With PBE, we obtain for SnMoO4F2 [Pmmm] a density of states within about 0.2 eV of the Fermi energy of 0.237 states/eV per atom.

Calculations on HfSnTe2Se2 [C2] (-1.5% uniaxial strain along [100]) with PBE yield an average volume per atom of 37.9 A^3/atom.

With PBE, we obtain for CoPtAl2 [Pmc21] (on the lattice of CoNiAl2) a density of states within about 0.2 eV of the Fermi energy of 0.533 states/eV per atom.

Calculations on NbWS3Se [P3m1] (-2% biaxial strain in the (0001) plane) with LDA yield a calculated bandgap energy of 0.00 eV.

With LDA, we obtain for ordered Zr0.5Ti0.5O2 [I-4m2] (+1% biaxial strain in the (001) plane) (remark: without LO-TO splitting) a highest optical phonon frequency at Γ of 661 cm-1. Measurements on unstrained Zr0.5Ti0.5O2 (zirconium titanate, Zr/Ti disordered, Pbcn) find a highest zone-centre phonon of 790 cm⁻¹ (powder, Raman spectroscopy).

With PBEsol, we obtain for corundum-type In2O3 [R-3c] an average volume per atom of 12.8 A^3/atom. When it is measured, the volume is 12.61 Å³/atom (diffraction).

With PBEsol, we obtain for ScInN2 [Cmmm] (remark: doubtful) a hole conductivity effective mass (directional harmonic mean) of 0.667 m_0.

With r2SCAN+rVV10, we obtain for CdCl2 [Ibam] an electron band mass of 0.42 m_0.

Calculations on HfSnGeSi3N8 [Pm] (at 1.5 GPa) with HSE06@PBE yield a calculated lowest direct bandgap of 3.295 eV.

Calculations on CdZn3SeTe3 [Pmm2] with r²SCAN (remark: doubtful: it includes the strain energy of another functional's geometry) yield a ΔHf of -0.61 eV atom⁻¹.

With PET-OMat-S (machine-learned potential), we obtain for ScAlSb2 [P3m1] a lowest ω_opt(Γ) (< 0 if imaginary) of 30.47 cm-1.

With PBE, we obtain for AlIn2GaO6 [R3] a G_VRH of 76.18 GPa, a Hill Young's modulus EH of 200.0 GPa, a single-crystal elastic constant C11 of 313.4 GPa, a single-crystal elastic constant C12 of 153.2 GPa and a single-crystal elastic constant C13 of 106.6 GPa.